First-principles data

NaTlRe2O8 [I-4] was studied in r2SCAN meta-GGA, where its density ρ equals 6.17 g/cm^3, its energy relative to the most stable decomposition products equals 20 meV/atom and its atomization energy per atom equals 5.22 eV atom⁻¹.
Within PBE0, KSc(SO4)2 [C2] is found to have a calculated E_g (direct) of 6.62 eV and a density ρ of 2.77 g/cm^3. In experiments on KSc(SO4)2 (monoclinic, KFe(SO4)2 type, C2/m), the density is 2.58 g/cm³ (X-ray density).
CsCo₂O₄ [I4/mmm, tetragonal] was studied in r2SCAN+U, where its maximum on-site magnetic moment equals 2.40 μ_B, its magnetisation μ_0M equals 0.00 T and its Fermi-level spin polarization magnitude equals 0.0 %.
FeO(SO₄) [P4/n, tetragonal] was studied in r2SCAN+U, where its E_f equals -1.27 eV atom⁻¹.
Ca₃Mn₂Si₃O₁₂ [I4₁/a, tetragonal] was studied in r2SCAN+U, where its average volume per atom equals 11.0 A^3/atom. In experiments on Ca3Mn2Si3O12 (Ia-3d), the volume is 10.99 Å³/atom (diffraction).
Li2CdGe [P63/mmc] was studied in r2SCAN meta-GGA, where its bulk modulus B equals 41 GPa.
(POCl₃)(Cl₂) [Cm, monoclinic] was studied in r2SCAN+D4, where its total magnetic moment per atom equals 0.00 μB/atom.
Within r2SCAN+U, Ag2MnV2O8 [Cm] is found to have a calculated band-gap energy of 1.07 eV.
Within r2SCAN meta-GGA, RhIrO₄ [P2₁/c, monoclinic] is found to have an energy relative to the most stable decomposition products of 6 meV/atom and a Fermi-level density of states of 0.53 per eV per atom.
SmTe₂ [I4/mmm, tetragonal] was studied in DFT (PBE), where its E_f equals -1.19 eV atom⁻¹.
Within a learned potential, on a structure that the potential relaxed and DFT didn't, CaY₂O₄ [Pbam, orthorhombic] is found to have a volume after relaxation with a machine-learning interatomic potential instead of DFT of 13.66 A^3/atom, an E_f (MLIP energy and geometry, not DFT-relaxed) of -3.666 eV atom⁻¹ and an energy relative to competing phases from a machine-learning potential, on a geometry optimized with the potential but not with DFT of 127 meV/atom.
MnClF₂ [P4/mmm, tetragonal] was studied in r2SCAN meta-GGA, where its average volume per atom equals 17.2 A^3/atom.